First-principles data

Within r2SCAN meta-GGA, intermetallic TaWMo2 [Fm-3m, #225] is found to have a lowest ω_opt(Γ) (< 0 if imaginary) of 165.6 cm⁻¹, a λ_ep of 0.241 and an electronic mean free path ℓ at 300 K of 18.54 nm.
Within DFT (PBEsol), ordered Nb0.5Ta0.5C [R-3m, #166] (in the unit cell of ZrTaC2) is found to have an electronic density of states near the Fermi level (within about 0.2 eV) of 0.369 states/eV per atom and an avg. Fermi velocity v_F of 7.035 10⁵ m/s.
Within DFT (PBEsol), B3 aluminum antimonide (uniaxially strained by -1.5% along [001]) is found to have a polycrystalline P-wave velocity of 4.692 km/s, a polycrystalline shear wave velocity of 2.617 km/s and a Θ_D (elastic) of 282.4 K. Measurements on unstrained AlSb (F-43m) find a longitudinal speed of sound of 4.91 km/s, a transverse speed of sound of 2.84 km/s and a Debye temperature of 292 K.
B2 LaMg [Pm-3m, #221] (uniaxially strained by +2% along [001]) was studied in DFT (PBEsol), where its electronic density of states near the Fermi level (within about 0.2 eV) equals 0.996 states/eV per atom, its avg. Fermi velocity v_F equals 3.692 10⁵ m/s, its direction-averaged ω_p equals 3.805 eV, its ħω_p,ab equals 3.772 eV, its c-axis Drude plasma frequency equals 3.872 eV and its orientationally averaged ρλ figure of merit equals 14.30 10⁻¹⁶ Ω m².
Within r2SCAN meta-GGA, orthorhombic OsB2 [Pmmn] is found to have an electronic density of states near the Fermi level (within about 0.4 eV) of 0.199 states/eV per atom, a direction-averaged ω_p of 4.600 eV and an orientationally averaged ρλ figure of merit of 15.74 10⁻¹⁶ Ω m².
Within PET-OMAD-S (machine-learned potential), ordered Zr0.75Hf0.25 [Pm-3m, #221] is found to have a G_VRH of 11.89 GPa, a polycrystalline Young's modulus (Hill) of 34.14 GPa, a single-crystal elastic constant C11 of 89.12 GPa, a single-crystal elastic constant C12 of 88.66 GPa, a single-crystal elastic constant C44 of 38.53 GPa and a Poisson's ratio (Voigt–Reuss–Hill average) of 0.436.
intermetallic IrAg [P-6m2, #187] was studied in BLYP (remark: doubtful: it includes the strain energy of another functional's geometry), where its E_form equals 0.44 eV atom⁻¹.
Nb2B (niobium boride) [P-3m1, #164] was studied in DFT (PBEsol), where its electronic density of states near the Fermi level (within about 0.2 eV) equals 0.666 states/eV per atom, its single-crystal elastic constant C11 equals 356.8 GPa, its single-crystal elastic constant C12 equals 133.5 GPa, its single-crystal elastic constant C13 equals 106.2 GPa, its single-crystal elastic constant C33 equals 330.2 GPa and its single-crystal elastic constant C44 equals 16.90 GPa.
Within GFN1-xTB (tight binding), SnSi5 [I-4m2] (-1.5% biaxial strain in the (001) plane) is found to have an atomic volume of 23.1 Å^3/atom.
hcp yttrium was studied in DFT (PBEsol), where its bulk resistivity at room temperature equals 49.6 micro-ohm cm. As measured, Y (P63/mmc) has a resistivity of 59 μΩ cm (hcp, 298 K).
Within DFT (PBEsol), L12 In3Y (+0.5% (001) biaxial strain) is found to have a theoretical band gap E_g of 0.00 eV. In experiments on unstrained In3Y (L1_2, Pm-3m), the band gap is 0 eV (a metal, no gap).
intermetallic RuCu2Al [F-43m, #216] was studied in DFT (PBEsol), where its lowest ω_opt(Γ) (< 0 if imaginary) equals 174.2 cm⁻¹, its λ_ep equals 0.165 and its electronic mean free path ℓ at 300 K equals 15.69 nm.
Within PET-OMAD-S (machine-learned potential), ordered TlBiTe1.5Se0.5 [Cm, #8] is found to have a G_VRH of 15.93 GPa, a polycrystalline Young's modulus (Hill) of 41.05 GPa, a frequency of the highest optical mode at Γ in the computed cell of 122.3 cm⁻¹, a mixing energy relative to TlBiSe2 and TlBiTe2 in the R-3m structure of 4.095 meV atom⁻¹, a Poisson's ratio (Voigt–Reuss–Hill average) of 0.288 and a polycrystalline P-wave velocity of 2.543 km/s.
ZrCoBi [F-43m] was studied in DFT (PBEsol), where its lowest ω_opt(Γ) (< 0 if imaginary) equals 178.7 cm⁻¹, its orientation-averaged phonon thermal conductivity at 300 K equals 17.36 W/(m K) and its average lattice thermal conductivity of the isotopically pure crystal at 300 K equals 17.69 W/(m K). In the lab, it shows a thermal conductivity of 9 W/(m K) (polycrystal, 295 K, less the electrons' part).
Within DFT (PBEsol), Ti2AlN [P63/mmc] (at 15 GPa) is found to have a ΔV/V_0 of -7.426 %.
Within r2SCAN meta-GGA, osmium dioxide (OsO2) [P42/mnm, #136] (+2% (001) biaxial strain) is found to have a ρ × λ parallel to the c axis of 18.48 10⁻¹⁶ Ω m², an E_strain of 12.25 meV atom⁻¹ and a mean in-plane stress (negative in compression) of 9.110 GPa.
Within DFT-LDA, antifluorite lithium oxide (under 10 GPa) is found to have a directional harmonic mean hole mass ⟨1/m_h*⟩⁻¹ of 1.313 m_0, a G_VRH of 94.32 GPa, a polycrystalline Young's modulus (Hill) of 228.5 GPa, a single-crystal elastic constant C11 of 277.3 GPa and a single-crystal elastic constant C12 of 59.42 GPa. When Li2O (Fm-3m) at ambient pressure is measured, the Young's modulus is 140 GPa (ceramic), the C11 is 216 GPa and the C12 is 25 GPa.
beta-brass (ZnCu) was studied in PET-OMAD-S (machine-learned potential), where its bulk modulus B equals 123 GPa. As measured, it has a bulk modulus of 116.2 GPa (298 K, adiabatic).
ordered Na0.75Li0.25I [Pm-3m, #221] was studied in rSCAN, where its atomic volume equals 32.4 Å^3/atom.
Within DFT-LDA, NaAlSi (sodium aluminum silicide) [P4/nmm, #129] (under 6 GPa) is found to have an electronic density of states near the Fermi level (within about 0.2 eV) of 0.164 states/eV per atom.
Pd [Fm-3m] was studied in revPBE, where its theoretical band gap E_g equals 0.00 eV. In experiments on it, the band gap is 0 eV (a metal, no gap).
sphalerite-type cadmium telluride (under 1.5 GPa) was studied in DFT (PBEsol) (remark: doubtful), where its static dielectric constant κ equals 11.8. Experimentally, CdTe (zincblende, F-43m) at ambient pressure has a static permittivity of 10.2 (300 K).
Within PBEsol+SOC, α-aluminum hydride is found to have a theoretical band gap E_g of 2.38 eV. Experimentally, it has an optical gap of 3.72 eV (powder, UV-vis diffuse reflectance absorption edge).
Within DFT (PBE), intermetallic MoCoAgCu [F-43m, #216] is found to have a theoretical band gap E_g of 0.00 eV.
Cs2NiF6 [Fm-3m] was studied in DFT (PBEsol), where its atomic volume equals 19.2 Å^3/atom.
rock-salt strontium sulfide [Fm-3m, #225] (uniaxially strained by +0.5% along [001]) was studied in LAK (remark: doubtful), where its conduction-band effective mass equals 0.44 m_0.
ordered In0.25Ga0.5Al0.25As [P-42m, #111] was studied in DFT (PBEsol), where its single-crystal elastic constant C33 equals 101.7 GPa, its single-crystal elastic constant C44 equals 47.10 GPa, its Poisson's ratio (Voigt–Reuss–Hill average) equals 0.266, its estimated Vickers hardness (empirical correlation) equals 5.535 GPa, its polycrystalline P-wave velocity equals 4.788 km/s and its polycrystalline shear wave velocity equals 2.704 km/s.
Within DFT (PBEsol), A-type lanthanum oxide (-1.2% (0001) biaxial strain) is found to have a strain along the (0001) plane normal of 1.543 %.
orthorhombic iron diselenide was studied in GW (G₀W₀@PBE), where its theoretical band gap E_g equals 0.68 eV. When FeSe2 (Pnnm) is measured, the band gap is 0.9 eV.
Within DFT-LDA, KScTe2 (potassium scandium telluride) [R-3m, #166] (remark: without LO-TO splitting) is found to have a maximum zone-center phonon frequency (no LO-TO splitting) of 243 cm⁻¹.
Within DFT-LDA, YGaN2 (yttrium gallium nitride) [P-4m2, #115] (under 2.5 GPa) is found to have a theoretical band gap E_g of 0.36 eV.
Within DFT (PBEsol), CaCu5-type Cu5Y [P6/mmm, #191] is found to have a phonon-limited basal-plane resistivity at 300 K of 14.28 micro-ohm cm, a phonon-limited electrical resistivity ρ_c at 300 K of 6.306 micro-ohm cm, a λ_ep of 0.247 and an electronic mean free path ℓ at 300 K of 10.18 nm.